First-principles data

Sc6Mg6ReAu11Sn12 (Pm) by GGA-PBEsol → volume 22.1 Å³/atom
SrRh3O6 (C2/m) by r²SCAN → volume 13.9 Å³/atom
Ba2CdHfO5 (Pmm2) by r²SCAN → volume 16.6 Å³/atom
Gd2LuTiO5N (Cmc21) by r²SCAN → volume 13.7 Å³/atom
alpha-boric oxide (P3121) by r²SCAN → volume 9.2 Å³/atom; vs experiment: volume 9.05 Å³/atom (diffraction)
NiPtZn2 (P4/mmm) by r²SCAN → volume 12.9 Å³/atom
Li9Ti20N30 (C2) by r²SCAN → volume 9.5 Å³/atom
Sr5Bi3 (P63/mcm) by r2SCAN+rVV10 → volume 37.9 Å³/atom